Calculated properties

crystal  symmetry  case  experiment  functional  remark  atomic volume [Å^3/atom]
ordered Ga₀.₇₅Al₀.₂₅As  P3m1, no. 156  -  -  GFN1-xTB (tight binding)  -  23.4
Ti₃SnO₈  C222, no. 21  -  -  GFN1-xTB (tight binding)  -  10.4
ordered Cd₀.₅Mg₀.₅S₀.₇₅Se₀.₂₅  Pmm2, no. 25  -  -  r2SCAN+SOC  -  24.8
Au3In  Pmmn  -  volume = 17.98 Å³/atom (diffraction)  r2SCAN  -  18.4
YAl  Pm-3m  -  -  HSEsol  -  22.6
Ca₃CdO₄  Pmmm, no. 47  (001) biaxial strain, ε = -1%  -  PBEsol  -  13.2
NbAu₂  I4/mmm, no. 139  -  NbAu2 (P6/mmm): volume = 16.69 Å³/atom (diffraction)  BLYP  -  18.9
Ti  Fddd  -  Ti (P63/mmc): volume = 17.66 Å³/atom (diffraction)  OFR2  -  16.9
Na₃Ca₃AsSb₂  P6̄2m, no. 189  -  -  PET-OMat-S (machine-learned potential)  -  27.8
CaBe₂PAs  I4mm, no. 107  -  -  SevenNet-0 (machine-learned potential)  -  16.3
MnCuZn₆  P4/mmm, no. 123  (001) biaxial strain, ε = -1%  -  HSE06  -  14.3
AuCuBr6  R-3  -  -  rev-vdW-DF2  -  26.3
AlN (aluminum nitride)  P4₂/mnm, no. 136  -  AlN (P63mc): volume = 10.43 Å³/atom (diffraction)  r2SCAN  -  10.8
Sc₆AsPS₄  C2/m, no. 12  -  -  PBEsol  -  17.7
NbNi₂Zn  P4/mmm, no. 123  -  -  OFR2  -  12.7
LiPd₂Cu₉  P3̄m1, no. 164  -  -  HISS  -  12.7
CrSnS₂  R3̄m, no. 166  -  -  HSE12s  not the ground state  21.0
Al₂Se₂S  Cm, no. 8  -  -  rVV10  -  22.6
RaSr₂Se₃  P3̄m1, no. 164  -  -  PET-MAD-S 1.6 (machine-learned potential)  -  33.8
Hf₃SSe₄Te  P3m1, no. 156  -  -  rVV10  -  26.1
ordered CaHf₀.₅Zr₀.₅Sb₀.₅P₁.₅  Pm, no. 6  (001) biaxial strain, ε = -0.5%  -  r2SCAN  -  22.7
Ca₅Mg  P4/mmm, no. 123  -  -  r2SCAN  -  39.4
GeBi₂Se₄  R3̄m, no. 166  under 1.5 GPa pressure  -  GFN1-xTB (tight binding)  -  23.3
ScSn2TaO6  Amm2  -  -  MS1  -  14.1
Ti₂Pt₂InSb  I4̄2d, no. 122  -  -  LDA  -  19.2
TiPd₇  I4/mmm, no. 139  -  -  EAM (force field)  -  15.2
LaHBrI  R3m, no. 160  -  -  rVV10  -  27.9
ScZnGaAl  Pmmm, no. 47  -  -  LDA  -  15.7
KIBr₂  P6₃/mmc, no. 194  -  -  rev-vdW-DF2  -  47.3
BeCdSn₂Sb₂As₂  Fmm2, no. 42  -  -  r2SCAN  -  28.1
CsRbGeCl₄  I4mm, no. 107  -  -  PET-MAD-S 1.6 (machine-learned potential)  -  33.0
In₂AgZn  Pm, no. 6  -  -  PET-OMAD-S (machine-learned potential)  -  20.2